revPBE gives CoRu (space group P3m1, #156) ((0001)-plane biaxial strain: -1%) a computed E_gap of 0.0 eV.

DFT-PBE gives MnCaO2 (space group C2/m, #12) ((001)-plane biaxial strain: -2.4%) a net spin moment of 0.0 μ_B/atom.

DFT-PBE gives ordered Cd0.5Zn0.5S (space group P3m1, #156) an average volume per atom of 23 Å³ per atom.

AM05 predicts that CsCl-type AgMg has a bulk elastic modulus of 71 GPa. In the lab, AgMg (Pm-3m) shows a bulk modulus of 67.6 GPa (beta', single crystal, 150 K, from single-crystal elastic constants).

SevenNet-0 (machine-learned potential) gives AgLiH2 (space group Pmn2_1, #31) a frequency of the lowest Γ-point optical mode (negative values denote imaginary frequencies) of -39.04 cm⁻¹.

DFT-PBE gives GeSi2 (space group C2/m, #12) (uniaxially strained by -3% along [100]) a lattice parameter a of 14.18 angstrom, a cell parameter along the b axis of 3.938 angstrom, a c of 9.460 angstrom, a mass per unit volume of 3.370 g/cc, a mean distance to the closest neighbouring atom of 2.375 angstrom and a d_min(Si–first shell) of 2.349 angstrom.

rev-vdW-DF2 predicts that ordered Sn0.5Ge0.5O (space group Cm, #8) has a computed lowest direct bandgap of 1.865 eV.

LAK gives BiPb (space group P-6m2, #187) an average volume per atom of 35 Å³ per atom.

DFT-PBE gives TiMg2GeO6 (space group R3, #146) (lattice fixed to that of Mg2SnGeO6) (remark: doubtful) an orientationally averaged effective hole mass (harmonic average) of 4.411 mₑ.

DFT-PBEsol predicts that Co2IrTa (space group P4/mmm, #123) has a bulk elastic modulus of 298 GPa.

HSE03 gives TiY3O6 (space group P-62m, #189) ((0001)-plane biaxial strain: +2%) a net spin moment of 0.1 μ_B/atom.

DFT-PBEsol gives a sheet of HfPtSe3Te (remark: doubtful) a N(E) within ~0.2 eV of E_F of 0.160 states/eV per atom.

DFT-PBEsol predicts that CdPt2 (space group Fd-3m) (remark: doubtful) has a N(E) within ~0.2 eV of E_F of 0.779 states/eV per atom.

rVV10 predicts that Cu3Au-type InLa3 has a bulk elastic modulus of 39 GPa.

SCAN gives Al2RhRu (space group Pm, #6) a computed E_gap of 0.0 eV.

DFT-PBEsol gives wurtzite Si0.5Ge0.5 ((11-20)-plane biaxial strain: -1.2%) a lattice parameter a of 3.884 angstrom, a c of 6.385 angstrom, a mass per unit volume of 3.975 g/cc, a mean distance to the closest neighbouring atom of 2.382 angstrom, a d_min(Ge–first shell) of 2.382 angstrom and a longest Ge–neighbour distance in the first coordination sphere of 2.396 angstrom.

SevenNet-0 (machine-learned potential) gives ordered Ga0.125Sc0.875N (space group Pmm2, #25) a frequency of the lowest Γ-point optical mode (negative values denote imaginary frequencies) of 125.2 cm⁻¹.

revPBE+D3 gives ordered Ge0.5Si0.5O2 (space group C222_1, #20) a computed lowest direct bandgap of 3.994 eV.

DFT-HSE06 gives MnRbSb (space group P4/nmm, #129) (lattice fixed to that of CsMnSb) a computed E_gap of 1.4 eV.

r²SCAN+rVV10 predicts that NbW3Se8 (space group Imm2) (at 6 GPa) (remark: doubtful) has a N(E) within ~0.4 eV of E_F of 0.245 states/eV per atom.

DFT-PBEsol predicts that ordered In0.5Al0.5N (space group P-4m2, #115) (lattice fixed to that of GaAlN2) has a Θ_D (elastic) of 463.4 K.

DFT-PBEsol gives SiC7 (space group P-43m) (+1.6% biaxial strain in the (001) plane) an average volume per atom of 7 Å³ per atom.

PBE+D3(BJ) predicts that Zn3Cu3P4 (space group P-43m, #215) (remark: doubtful: it includes the strain energy of another functional's geometry) has an E_form of 0.1 eV per atom.

DFT-HSE06 gives ordered MoSe1.5Te0.5 (space group P3m1, #156) ((0001)-plane biaxial strain: -2%) a computed E_gap of 1.1 eV. Measurements on MoSe1.5Te0.5 (alloy, P63/mmc) find an optical gap of 1.42 eV (1 layer, photoluminescence peak).

LAK predicts that tin ditelluride (space group Fd-3m, #227) has a N(E) within ~0.4 eV of E_F of 0.517 states/eV per atom.

GFN1-xTB (tight binding) predicts that 2H-tungsten(IV) selenide ((0001)-plane biaxial strain: -4.5%) has a computed E_gap of 0.8 eV. In the lab, unstrained WSe2 (2H, P63/mmc) shows a band gap of 1.2 eV (bulk, indirect).

DFT-PBEsol gives CuAg2Co (space group Ama2, #40) (uniaxially strained by -1% along [010]) a net spin moment of 0.4 μ_B/atom.

PET-OMat-S (machine-learned potential) gives Nb4Hf3 (space group Fmm2, #42) (uniaxially strained by -1% along [010]) an average volume per atom of 20 Å³ per atom.

DFT-r2SCAN gives ordered Sc0.5Ga0.5N (space group R-3m, #166) (lattice fixed to that of ScInN2) a computed E_gap of 1.8 eV.

LAK gives NiCoCaAs2 (space group I-4m2, #119) ((110)-plane biaxial strain: +2%) a net spin moment of 0.4 μ_B/atom.

DFT-r2SCAN gives In5Zn (space group R32, #155) a N(E) within ~0.2 eV of E_F of 0.433 states/eV per atom.

r²SCAN+rVV10 predicts that copper (space group Fm-3m, #225) has a C44 of 97.54 GPa, a Poisson's ratio (Voigt–Reuss–Hill average) of 0.345, a polycrystalline longitudinal sound velocity of 5.223 km s⁻¹, an isotropic aggregate V_S of 2.543 km s⁻¹ and a Θ_D (elastic) of 378.6 K. Measurements on it find a C44 of 75.4 GPa (single crystal, 298 K, adiabatic), a Poisson's ratio of 0.35 (fcc), a longitudinal speed of sound of 5010 m/s (298 K, rolled), a transverse speed of sound of 2.325 km/s (polycrystal, 295 K) and a Debye temperature of 345 K (calorimetric).